DFT results

crystal, symmetry, system, lab value, theory, remark, result
Heusler SnNbNi2, -, -, volume = 14.58 Å³/atom (diffraction), HSE06, -, volume 14.4 Å³ per atom
CaTiSiO5 (calcium titanium silicate), C2/c, -, -, rVV10, -, elastic constant C33 238 GPa; elastic constant C44 49.9 GPa; elastic constant C66 64.1 GPa
hcp Re, P63/mmc, -, Debye temperature = 430 K (hcp), r2SCAN0, -, Debye temperature 418 K
Tl3PS4 (thallium tetrathiophosphate), Pnma, -, -, vdW-DF2, -, formation energy -0.52 eV per atom
B1 barium oxide, -, -, highest zone-centre phonon = 146 cm⁻¹ (infrared TO mode), r2SCAN+rVV10, without LO-TO splitting, highest zone-center phonon frequency 113 cm⁻¹
α-chromium(III) oxide, -, -, -, AM05, in its own antiferromagnetic order, net magnetic moment 0.00 μB per atom
tetragonal bismuth oxide iodide, -, -, -, r2SCAN0, the highest polar mode's, TO phonon at Γ 477 cm⁻¹
RbBO2 (rubidium metaborate), R-3c, r2SCAN-optimized structure, formation enthalpy = -971 kJ/mol (298 K), RPA, -, formation energy -2.49 eV per atom
Ba2YbTaO6, Fm-3m, -, -, r2SCAN0, -, calculated band gap 6.18 eV
α-potassium hydrogen difluoride, -, -, -, r2SCAN, -, cohesive energy 3.66 eV per atom
K2Mo3O10 (potassium trimolybdate), C2/c, -, -, revPBE, it relaxed far from the starting structure, electronic permittivity 2.84
Li2B4O7 (LTB), I41cd, -, formation enthalpy = -3363.9 kJ/mol, "PET-OMATPES (a learned potential that was trained on r2SCAN), at its own relaxed structure and not DFT's", -, formation energy -2.58 eV per atom